Calculated properties

compound; symmetry; case; theory; remark; result; observed
TiGeSi; C2/c; (001) surface plane, d_slab = 4.3 Å; LDA; -; E_vac − EF 4.18 eV; -
α-MoSi2; I4/mmm; (001) surface, 15.6 Å film; PBEsol; -; "mean nearest-neighbour distance 2.559 Å; z_max − z_min of the slab's atomic positions 14.14 Å; minimum interatomic distance 2.503 Å"; -
AlSb; F-43m; (110) surface, 8.8 Å film; PBEsol+D3; -; E_vac − E_VBM 4.75 eV; ionisation energy 5.22 eV ((110) face)
Al4AsP2Sb; Amm2; -; PBE; -; "crystal density 3.216 g/cm³; mean nearest-neighbour distance 2.447 Å; a 4.058 Å; lattice constant b 8.120 Å; c-axis length 11.49 Å; average nearest-neighbor distance around As (CN = 4) 2.497 Å"; -
W3MoS4Te2Se2; Pm; -; r2SCAN; doubtful: it includes the strain energy of another functional's geometry; ΔE_mix vs. Pm W3MoS4Se4 and Pm W3MoS4Te4 -0.370 meV per atom; -
hafnium silicon selenide (HfSiSe); P4/nmm; (100) surface plane, d_slab = 3.6 Å; PET-OMat-S (machine-learned potential); -; surface energy γ 0.99 J m-2; -
GeBiSbSe4; -; sheet; PBE; -; "mean nearest-neighbour distance 2.842 Å; vertical height h between the lowest and highest atoms 10.26 Å; a 4.090 Å; average nearest-neighbor distance around Se (CN = 3) 2.844 Å"; -
Hg2Zn2Se2TeS; R3m; -; PBEsol+D3(BJ); doubtful: the cell and its end members may not have kept one structure; ΔE_mix vs. R3m HgZnSeTe and R3m HgZnSeS 18.08 meV per atom; -
Ga4Sb3As; P-43m; -; SCAN; doubtful; D(E) averaged from about 0.4 eV below to about 0.4 eV above EF 0.030 states/eV per atom; -
Pb2SnGeCl8; P2/m; -; SCAN; doubtful: it includes the strain energy of another functional's geometry; ΔE_mix vs. R-3m PbSnCl4 and R-3m PbGeCl4 2.556 meV per atom; -
Hf3ZrSSe7; Cm; -; PBE+D3(BJ); -; volume per atom 24.0 Å³ per atom; -
Na2Li2Ba3SrH12; P-4m2; Hg_{Li} center, 1 out of 4; PBE+D3(BJ); doubtful; "net spin magnetization integrated over the cell 0.267 Bohr magnetons; max. atomic spin moment ms 0.006 Bohr magnetons"; -
cobalt metal (Co); -; slab model of the (0001) surface, approximately 14 Å thick, with Pd on the outermost Co sites; WC; -; calculated band gap Eg 0.00 eV; -
NiSeS; P21/c; -; PBEsol; -; minimum interatomic distance 2.132 Å; -
LaRhGe3; I4mm; -; revPBE; -; D(E) averaged from about 0.2 eV below to about 0.2 eV above EF 0.347 states/eV per atom; -
MoCoSi; F-43m; (110) surface plane, d_slab = 7.8 Å; RPBE; -; magnetic moment 0.00 μB per atom; -
MnCo6Pt; P4/mmm; -; PBE; -; "D(E) averaged from about 0.4 eV below to about 0.4 eV above EF 1.446 states/eV per atom; spin polarisation in the vicinity of the Fermi level -20.81 %; max. atomic spin moment ms 1.793 Bohr magnetons"; -
WMoRu6; P-6m2; Va_{Ru}^{0} center (site 2 of 2), 24-site supercell; PBEsol; -; D(E) averaged from about 0.4 eV below to about 0.4 eV above EF 0.978 states/eV per atom; -
Na3LiS4; P-6m2; (11-20) surface plane, d_slab = 10.8 Å; PBE; -; E_vac − E_VBM 4.20 eV; -
Al2PAs; P3m1; -; PET-MAD-S 1.6 (machine-learned potential); -; E_form -0.66 eV per atom; -
Li2AgCl3; Immm; -; HSE06; -; calculated band gap Eg 4.17 eV; -
C40 tantalum disilicide; P6422; (0001) surface plane, d_slab = 10.9 Å; r2SCAN; doubtful: it includes the strain energy of another functional's geometry; surface energy γ 2.51 J m-2; -
calcium dichloride (CaCl2); Fm-3m; (110) surface plane, d_slab = 7.0 Å; PBE; -; E_vac − E_VBM 5.98 eV; -
willemite-II trisilicon tetranitride; -; In_{Si} center, 1 out of 12; PBEsol; doubtful: it includes the strain energy of another functional's geometry; substitutional energy 4.71 eV; -
In2TeSe; C2/m; ultrathin sheet, 2L; r²SCAN+D3(BJ); -; cleavage energy 0.37 J m-2; -
ZrTa2Mo3C6; P2/m; -; MACE-MPA-0 (machine-learned potential); -; E_form -0.30 eV per atom; -
CdZnSe2; P3m1; (11-20) surface, 8.3 Å film; HSE06@PBE; -; E_vac − E_VBM 6.44 eV; -
Sc2InN3; P-3m1; neutral N vacancy (next to 6 Sc), under +3% of biaxial strain in the (0001) plane ({111} on the underlying cubic axes), 24-atom cell; LDA; -; "mean outward displacement of first-shell atoms from the defect site 0.078 Å; largest displacement magnitude among host-lattice atoms 0.079 Å"; -
germanium(II) iodide (GeI2); R-3m; ultrathin sheet, 3L; LDA; -; electron affinity χ 3.89 eV; -
MgSnO2; Pm; Va_{O}^{0} center (site 4 of 6), 24-atom simulation cell, with respect to the elemental phases; PBE+D3(BJ); -; defect formation enthalpy ΔHf 5.95 eV; -
Mg2SnGeO6; R3; Va_{Mg}^{0} center (site 1 of 2), 40-atom simulation cell, with respect to the elemental phases; PBEsol; -; defect formation enthalpy ΔHf 8.98 eV; -
Fe5Co; Cmmm; (010) surface plane, d_slab = 6.0 Å; PBEsol; -; surface energy γ 2.88 J m-2; -